We ran DFT-HSE06 on Bi2ScAlO6 [R3] and found that its volume is 12.5 Å³ per atom.
When RhCu7 [P4/mmm] is calculated with GFN1-xTB (tight binding), the volume is 13.8 Å³ per atom.
When Si2GeAl [Cm] is calculated with DFT (LDA), the volume is 16.5 Å³ per atom.
When ScZrRhCu [F-43m] is calculated with HISS, the volume is 17.2 Å³ per atom.
We ran SOGGA on ordered Sc0.4In0.4Al0.2N [R-3m] (at 1.5 GPa) and found that its volume is 11.0 Å³ per atom.
When Ta5Nb2 [R-3m] is calculated with DFT-PBEsol, the volume is 17.6 Å³ per atom.
We ran DFT-HSE06 on GaAl3Sb4 [Pmm2] and found that its volume is 29.3 Å³ per atom.
When RhIr7 [Fm-3m] is calculated with GFN1-xTB (tight binding), the volume is 15.1 Å³ per atom.
We ran PET-MAD-S 1.6 (machine-learned potential) on PbZn3Se2Te2 [Amm2] and found that its volume is 28.2 Å³ per atom.
We ran DFT-r2SCAN on strontium orthogermanate [I4/mmm] and found that its volume is 13.0 Å³ per atom.
We ran HISS on ordered Cd0.75Zn0.25S0.75Te0.25 [P3m1] and found that its volume is 25.8 Å³ per atom.
When ordered CdS0.5Se0.25Te0.25 [C2/m] is calculated with DFT-HSE06, the volume is 22.9 Å³ per atom.
When ScCo3B2 [P6/mmm] (+3% uniaxial strain along [11-20]) is calculated with DFT-PBEsol, the volume is 10.1 Å³ per atom. In experiments on unstrained ScCo3B2 (P6/mmm), the volume is 10.27 Å³/atom (diffraction).
We ran DFT-PBEsol on D0a NbNi3 (-1% [010] uniaxial strain) and found that its volume is 11.8 Å³ per atom. As measured, unstrained NbNi3 (Pmmn) has a volume of 12.44 Å³/atom (diffraction).
We ran DFT-HSE06 on ordered Cd0.5Mg0.5S0.75Se0.25 [Pmm2] and found that its volume is 24.9 Å³ per atom.
We ran DFT-PBEsol on Li2H4O2BrI [Pmm2] and found that its volume is 13.7 Å³ per atom.
We ran DFT-HSE06 on ordered PbS0.5Se0.25Te0.25 [I-42m] and found that its volume is 39.7 Å³ per atom.
We ran DFT (LDA) on Ti2CN4 [P-3m1] and found that its volume is 10.1 Å³ per atom.
We ran DFT-HSE06 on BaIrRhO6 [P312] (+0.5% [0001] uniaxial strain) and found that its volume is 14.9 Å³ per atom.
We ran DFT-PBEsol on Ga4BSb5 [I-4] and found that its volume is 26.0 Å³ per atom.
We ran r²SCAN+SOC on RuRhZnSn [F-43m] and found that its volume is 14.9 Å³ per atom.
We ran DFT-HSE06 on Ti2TaC2 [C2/c] and found that its volume is 12.3 Å³ per atom.
When Rb3KH4 [Cmmm] is calculated with DFT-HSE06, the volume is 26.2 Å³ per atom.
When SbAs3O2S4 [Cm] is calculated with r²SCAN+D3(BJ), the volume is 19.9 Å³ per atom.